[DFT-PBE] InGaAl2N4 [I-42m, #121], +2.25% shear deformation between [100] and [001]: computed minimum vertical band gap = 1.765 eV
[DFT-PBEsol] Mg3Zn2CdSe6 [P31m, #157]: ε(0) = 8.9
[DFT-PBE] In4NPAs2 [R3m]: enthalpy of formation = 0.00 eV atom⁻¹
[DFT-PBEsol] CsKPtF6 [F-43m, #216], +1% axial strain in the [111] direction: average volume per atom = 18.4 Å^3/atom
[DFT-PBEsol] Cr2VAs2I2 [C2/m, #12], (001) in-plane biaxial strain of +2%, no out-of-plane cell relaxation: magnetic moment per atom = 1.28 μB/atom
[PET-OMat-S+D3(BJ) (machine-learned potential)] orthorhombic BTO, -1.5% axial strain in the [001] direction: energy relative to the unstrained structure = 1.524 meV atom⁻¹, stress along the uniaxial loading direction (positive for tension) = -2.558 GPa
[HSE06@PBE] YTaO4 [P-4m2]: computed minimum vertical band gap = 4.743 eV; vs experiment: YTaO4 (C2/c): band gap = 5.0 eV (transmittance)
[DFT-PBE] FeB-type zirconium monosilicide, ε_biax = +0.75% in the (010) plane: length of lattice vector a = 7.070 Å, b lattice parameter = 3.782 Å, unit cell dimension c = 5.362 Å, ρ_calc = 5.526 g/cm3, ⟨d_NN⟩ = 2.612 Å, shortest center-to-vertex distance in the Si coordination polyhedron = 2.477 Å; vs experiment: ZrSi (Pnma): a = 6.993, b = 3.784, c = 5.3 Å (powder, Debye-Scherrer XRD, on the paper's own axes); unstrained ZrSi (Pnma): density = 5.6 g/cm³
[DFT-PBEsol] SnHg2Se2Te [Immm]: enthalpy of formation = -0.22 eV atom⁻¹
[LAK] ordered ZnS0.8Se0.2 [I-4m2, #119] (remark: doubtful: the cell isn't fully relaxed): direction-averaged hole mass m_h (harmonic mean) = 0.475 m₀
[DFT-PBEsol] CdZnSn2O6 [R3, #146], (10-10) in-plane biaxial strain of +3%, no out-of-plane cell relaxation: ⟨d_NN⟩ = 2.083 Å, shortest center-to-vertex distance in the Sn coordination polyhedron = 2.055 Å, d_max from Sn to its first coordination shell = 2.186 Å
[DFT-PBE] In3PSb2 [I-4m2]: bulk modulus B_0 = 42 GPa